At the DFT (r2SCAN) level, Ni2GaO4 (nickel gallium oxide) in #227 shows a crystal elongation from the Wulff construction of 1, a flatness of the Wulff construction of 1, a Wulff-averaged surface energy of 1.436 J/m² and an energy of formation for a particle 5 nanometres in size of -1.367 eV atom⁻¹.

According to DFT (r2SCAN), the (0001) facet of Hf3Al4C6 (hafnium aluminum carbide) in #166 has a work function φ of 4.15 eV.

According to r2SCAN+rVV10, Cu3GaTe4 (copper gallium telluride) in #121 (remark: with most of the surface rearranged) has a Wulff-averaged surface energy of 0.573 J/m², a Wulff area fraction of the main facet family of 22 %, a flatness of the Wulff construction of 1.03, a crystal elongation from the Wulff construction of 1, an equilibrium morphology sphericity of 0.98 and an energy of formation for a particle 5 nanometres in size of -0.079 eV atom⁻¹.

At the the study of a defect (r2SCAN, against HSE06's band edges) level, a vacant O site (Va_O) in perovskite NdLuO3 shows an oxygen vacancy formation energy (oxygen-poor limit, E_F at midgap) of -0.06 eV.

At the r2SCAN+rVV10 level, lanthanum scandate (LaScO3) in #167 shows a V/N of 13.2 Å³/atom. Measurements on LaScO3 (Pnma) find a volume of 13.31 Å³/atom (diffraction).

At the DFT (r2SCAN) level, Tm4HfN5 (thulium hafnium nitride) in #87 (remark: 4f moments left out) shows a magnetization M of 0.00 μB/atom.

At the DFT (r2SCAN) level, a neutral vacant N site (Va_N) in KTi4N5 (potassium titanium nitride) in #166 shows a vacancy-induced change in total magnetic moment of 0.00 μB.

According to DFT (r2SCAN), intermetallic Pd2AgGa in #123 has a theoretical density of 10.66 g/cm³, a decomposition energy (negative if stable) of 30 meV atom⁻¹, a cohesive energy E_c of 3.93 eV atom⁻¹ and a D(E_F) of 0.28 per eV per atom.

At the hybrid DFT (HSE06) level, BaZn2O3 (barium zinc oxide) in #36 shows a magnetization M of 0.00 μB/atom.

At the r2SCANh level, Mg15Sn16GeP32 in I-4 shows a formation enthalpy of -0.38 eV atom⁻¹.

According to DFT (r2SCAN), SrTiN2 (strontium titanium nitride) in #129 has a calculated direct band gap of 1.18 eV. In the lab, it shows a band gap of 1.63 eV (polycrystal, optical absorption edge).

According to r2SCAN+rVV10, CuCd2InS4 (copper cadmium indium sulfide) in #82 has a V/N of 22.9 Å³/atom.